{"formula": "Ga5Al2P3Sb4", "sg": "No. 160", "xc": "SevenNet-0 (machine-learned potential)", "elastic stiffness c44 [GPa]": 11.82, "νH": 0.338, "empirical-model Hv [GPa]": 2.565, "longitudinal acoustic velocity (polycrystalline average) [km s⁻¹]": 3.912, "transverse sound velocity vt of the polycrystalline aggregate [km s⁻¹]": 1.936, "elastic-constant Debye temperature TD [K]": 219.2}
{"formula": "Hf6CuGa2", "sg": "P-62m", "xc": "PET-OMat-S (machine-learned potential)", "elastic stiffness c44 [GPa]": 73.01, "νH": 0.354, "longitudinal acoustic velocity (polycrystalline average) [km s⁻¹]": 3.743, "transverse sound velocity vt of the polycrystalline aggregate [km s⁻¹]": 1.779, "elastic-constant Debye temperature TD [K]": 221.0}
{"formula": "Cs2RhI5", "sg": "P4/mmm", "xc": "SevenNet-0 (machine-learned potential)", "elastic stiffness c44 [GPa]": 3.34, "νH": 0.276, "longitudinal acoustic velocity (polycrystalline average) [km s⁻¹]": 1.543, "transverse sound velocity vt of the polycrystalline aggregate [km s⁻¹]": 0.859, "elastic-constant Debye temperature TD [K]": 77.85}
{"formula": "Fe2Al3", "sg": "No. 164", "xc": "DFT-LDA", "remark": "not the ground state; doubtful", "elastic stiffness c44 [GPa]": 65.62, "magnetocrystalline anisotropy per atom (positive favours an easy axis over an easy plane) [meV per atom]": 0.112, "volumetric magnetocrystalline anisotropy Kmc (positive for easy axis, negative for easy plane) [MJ/m³]": 1.338, "μ_orb of the most magnetic element [μ_B]": 0.055, "νH": 0.228, "longitudinal acoustic velocity (polycrystalline average) [km s⁻¹]": 5.905}
{"formula": "Ta2Ru4NiIr", "sg": "No. 123", "xc": "SevenNet-0 (machine-learned potential)", "elastic stiffness c44 [GPa]": 29.51, "νH": 0.427, "longitudinal acoustic velocity (polycrystalline average) [km s⁻¹]": 4.717, "transverse sound velocity vt of the polycrystalline aggregate [km s⁻¹]": 1.681, "elastic-constant Debye temperature TD [K]": 232.9}
{"formula": "Mn2FeNi2CoAl2", "sg": "No. 115", "case": "constrained to the Mn2FeIr2CoAl2 lattice", "xc": "PET-OMat-S (machine-learned potential)", "elastic stiffness c44 [GPa]": 102.1, "νH": 0.240, "longitudinal acoustic velocity (polycrystalline average) [km s⁻¹]": 5.634, "transverse sound velocity vt of the polycrystalline aggregate [km s⁻¹]": 3.297, "elastic-constant Debye temperature TD [K]": 465.9}
{"formula": "CoFe6Ni7", "sg": "P4/mmm", "xc": "PET-OMat-S (machine-learned potential)", "elastic stiffness c44 [GPa]": 122.3, "νH": 0.288, "longitudinal acoustic velocity (polycrystalline average) [km s⁻¹]": 5.798, "transverse sound velocity vt of the polycrystalline aggregate [km s⁻¹]": 3.166, "elastic-constant Debye temperature TD [K]": 470.6}
{"formula": "CrIr", "sg": "No. 123", "case": "constrained to the VIr lattice", "xc": "MACE-MPA-0 (machine-learned potential)", "elastic stiffness c44 [GPa]": 172.9, "νH": 0.171, "longitudinal acoustic velocity (polycrystalline average) [km s⁻¹]": 5.193, "transverse sound velocity vt of the polycrystalline aggregate [km s⁻¹]": 3.272, "elastic-constant Debye temperature TD [K]": 446.8}
{"formula": "Ti3Mo2Cu", "sg": "P4/mmm", "xc": "EAM (force field)", "elastic stiffness c44 [GPa]": 87.21, "νH": 0.300}
{"formula": "ZnTe", "sg": "R3m", "expt.": "ZnTe (F-43m): Poisson's ratio = 0.3, longitudinal speed of sound = 3.8 km/s (298 K), Debye temperature = 230 K (calorimetric, low-temperature heat capacity)", "xc": "Stillinger-Weber (force field)", "elastic stiffness c44 [GPa]": 18.50, "νH": 0.327, "longitudinal acoustic velocity (polycrystalline average) [km s⁻¹]": 3.719, "transverse sound velocity vt of the polycrystalline aggregate [km s⁻¹]": 1.888, "elastic-constant Debye temperature TD [K]": 206.5}
{"formula": "MnCoNi2Al4", "sg": "P4/mmm", "xc": "MACE-MPA-0 (machine-learned potential)", "elastic stiffness c44 [GPa]": 117.3, "νH": 0.272, "longitudinal acoustic velocity (polycrystalline average) [km s⁻¹]": 6.638, "transverse sound velocity vt of the polycrystalline aggregate [km s⁻¹]": 3.712, "elastic-constant Debye temperature TD [K]": 536.2}
{"formula": "RaSnH6", "sg": "No. 148", "xc": "PET-MAD-S 1.6+D3(BJ) (machine-learned potential)", "elastic stiffness c44 [GPa]": 6.26, "νH": 0.265, "longitudinal acoustic velocity (polycrystalline average) [km s⁻¹]": 3.038, "transverse sound velocity vt of the polycrystalline aggregate [km s⁻¹]": 1.718, "elastic-constant Debye temperature TD [K]": 236.4}
{"formula": "GaAl3P3Sb", "sg": "No. 160", "xc": "MACE-MPA-0 (machine-learned potential)", "elastic stiffness c44 [GPa]": 35.72, "νH": 0.289, "empirical-model Hv [GPa]": 6.077, "longitudinal acoustic velocity (polycrystalline average) [km s⁻¹]": 6.367, "transverse sound velocity vt of the polycrystalline aggregate [km s⁻¹]": 3.470, "elastic-constant Debye temperature TD [K]": 407.0}
{"formula": "B2 VRu", "sg": "No. 221", "xc": "GGA-PBEsol", "elastic stiffness c44 [GPa]": 107.7, "νH": 0.360, "longitudinal acoustic velocity (polycrystalline average) [km s⁻¹]": 6.355, "transverse sound velocity vt of the polycrystalline aggregate [km s⁻¹]": 2.969, "elastic-constant Debye temperature TD [K]": 422.2}
{"formula": "FePb4", "sg": "No. 124", "case": "constrained to the FeSn4 lattice", "xc": "r²SCAN", "remark": "doubtful", "elastic stiffness c44 [GPa]": 7.82, "νH": 0.417, "longitudinal acoustic velocity (polycrystalline average) [km s⁻¹]": 3.098, "transverse sound velocity vt of the polycrystalline aggregate [km s⁻¹]": 1.170, "elastic-constant Debye temperature TD [K]": 139.7}
{"formula": "TaZnGa2", "sg": "No. 123", "xc": "MACE-MPA-0 (machine-learned potential)", "elastic stiffness c44 [GPa]": 60.48, "νH": 0.333, "longitudinal acoustic velocity (polycrystalline average) [km s⁻¹]": 4.666, "transverse sound velocity vt of the polycrystalline aggregate [km s⁻¹]": 2.333, "elastic-constant Debye temperature TD [K]": 310.6}
{"formula": "ZrNi2Si5", "sg": "No. 139", "xc": "MACE-MPA-0 (machine-learned potential)", "elastic stiffness c44 [GPa]": 25.33, "νH": 0.336, "longitudinal acoustic velocity (polycrystalline average) [km s⁻¹]": 5.594, "transverse sound velocity vt of the polycrystalline aggregate [km s⁻¹]": 2.782, "elastic-constant Debye temperature TD [K]": 389.5}
{"formula": "CrCu5As", "sg": "No. 123", "xc": "PET-OMat-S (machine-learned potential)", "remark": "not the ground state; doubtful: it relaxed to a cell whose proportions differ from the given one's by over 8%", "elastic stiffness c44 [GPa]": 37.22, "νH": 0.391, "longitudinal acoustic velocity (polycrystalline average) [km s⁻¹]": 4.296, "transverse sound velocity vt of the polycrystalline aggregate [km s⁻¹]": 1.820, "elastic-constant Debye temperature TD [K]": 253.9}
{"formula": "Ba2Fe2OSe2Br2", "sg": "No. 139", "xc": "CHGNet 0.3.0 (machine-learned potential)", "remark": "doubtful: the cell is unstable against strain in DFT", "elastic stiffness c44 [GPa]": 17.39, "νH": 0.379}
{"formula": "Sc3SnO2", "sg": "No. 194", "case": "constrained to the Sc3SnN2 lattice", "xc": "SevenNet-l3i5 (machine-learned potential)", "elastic stiffness c44 [GPa]": 72.69, "νH": 0.295, "longitudinal acoustic velocity (polycrystalline average) [km s⁻¹]": 6.425, "transverse sound velocity vt of the polycrystalline aggregate [km s⁻¹]": 3.464, "elastic-constant Debye temperature TD [K]": 460.8}
{"formula": "Ag2FeCuAs2O8", "sg": "No. 81", "xc": "GGA-PBEsol", "elastic stiffness c44 [GPa]": 19.85, "maximum local spin moment [μ_B]": 3.508, "νH": 0.353, "longitudinal acoustic velocity (polycrystalline average) [km s⁻¹]": 4.014, "transverse sound velocity vt of the polycrystalline aggregate [km s⁻¹]": 1.911, "elastic-constant Debye temperature TD [K]": 267.3}
{"formula": "Y3Au2Mg3", "sg": "No. 189", "xc": "PET-OMat-S (machine-learned potential)", "elastic stiffness c44 [GPa]": 26.83, "νH": 0.353, "longitudinal acoustic velocity (polycrystalline average) [km s⁻¹]": 3.689, "transverse sound velocity vt of the polycrystalline aggregate [km s⁻¹]": 1.756, "elastic-constant Debye temperature TD [K]": 201.2}
{"formula": "LaRhIn4Si2", "sg": "No. 123", "xc": "PET-MAD-S 1.6 (machine-learned potential)", "elastic stiffness c44 [GPa]": 32.76, "νH": 0.347, "longitudinal acoustic velocity (polycrystalline average) [km s⁻¹]": 4.099, "transverse sound velocity vt of the polycrystalline aggregate [km s⁻¹]": 1.985, "elastic-constant Debye temperature TD [K]": 237.4}
{"formula": "Y2Zn2Cd", "sg": "No. 127", "case": "constrained to the Y2Zn2In lattice", "xc": "PET-OMAD-S (machine-learned potential)", "elastic stiffness c44 [GPa]": 42.40, "νH": 0.295, "longitudinal acoustic velocity (polycrystalline average) [km s⁻¹]": 4.010, "transverse sound velocity vt of the polycrystalline aggregate [km s⁻¹]": 2.161, "elastic-constant Debye temperature TD [K]": 256.7}